Simulation summary

As measured, LiNbO3 (R3c) at ambient pressure has a smallest direct gap of 4.12 eV (optical absorption). HSE06@PBE predicts that paraelectric lithium metaniobate (pressure: 16 GPa) has a theoretical smallest direct gap of 4.797 eV.
PBEsol gives monoclinic ordered Mg0.5Cd0.25Hg0.25Te [No. 8] a theoretical smallest direct gap of 0.933 eV.
PBE0@PBE gives tetragonal HgCs2O2 [No. 139] (biaxial ε∥ = -2%, (001) plane) a theoretical smallest direct gap of 4.349 eV.
Experimentally, LiBr (Fm-3m) has a band gap of 7.6 eV (NaCl structure). HSE06@PBE predicts that NaCl-type lithium bromide has a theoretical smallest direct gap of 6.294 eV.
LDA gives monoclinic Ti2SnPb3O9 [No. 8] a theoretical smallest direct gap of 2.559 eV.
rSCAN gives cubic ordered Na0.25Li1.75O [No. 215] a theoretical smallest direct gap of 5.180 eV.
GW (G0W0@PBEsol) gives rhombohedral LaCd2SbO6 [No. 148] a theoretical smallest direct gap of 3.319 eV.
Experimentally, SiO2 (P42/mnm) has an optical gap of 8.75 eV (single crystal, 290 K, optical absorption threshold). PBEsol gives rutile-type silicon(IV) oxide a theoretical smallest direct gap of 5.318 eV.